crystal, space group, system, method, remark, result, measured
hexagonal ZrO, -, shear strain of +5.4% between the [0001] and [1-100] directions, GGA-PBEsol, -, calculated band gap 0.00 eV, -
Al2Ga4P3As3, P-4m2, uniaxial [100] strain of +1.5%, DD-RSH-CAM, -, "calculated direct gap Eg,dir 1.997 eV", -
BiAg2NaBr4Cl2, P1, -, GGA-PBEsol, -, mean electronic dielectric constant ε∞ 4.730; zero-frequency electronic refractive index (directional average) 2.175, -
ScIn2N3, P-3m1, -, SOGGA, doubtful, mean electronic dielectric constant ε∞ 9.603; zero-frequency electronic refractive index (directional average) 3.099, -
Pt2LaSrAs2, P-3m1, -, vdW-DF3-opt2, -, average volume per atom 23.0 Å^3/atom, -
zincblende AgBr, -, -, GGA-PBEsol, -, incompressibility 37 GPa, AgBr (Fm-3m): bulk modulus 40.6 GPa
TlRbCs2Cl4, I4/mmm, -, LDA, -, wavenumber of the lowest-lying optical phonon at the Brillouin zone centre (negative if imaginary) -49.36 cm-1, -
fluorite-type BaF2, -, -1% (001) biaxial strain, PET-OMAD-S (machine-learned potential), -, average volume per atom 19.3 Å^3/atom, unstrained BaF2 (Fm-3m): volume 19.86 Å³/atom (diffraction)
BAl3Sb4, R3m, -, GGA-PBEsol, -, DOS within ~0.2 eV of EF 0.036 states/eV per atom, -
normal spinel Al2MgO4, -, uniaxial [111] strain of +2.4%, r2SCAN+D3(BJ), -, low-frequency dielectric constant 8.0, "unstrained Al2MgO4 (spinel, Fd-3m): static permittivity 8 (single crystal, at 1 MHz)"
Sn3Ge3Se2Te4, Cm, -, LDA, doubtful: the cell's symmetry or starting geometry may have kept it from a lower structure, hole effective mass (harmonic mean over directions) 0.183 m₀, -
MgGaAlO4, Imma, on the lattice of MgInAlO4, HSE06, -, "calculated direct gap Eg,dir 4.790 eV", -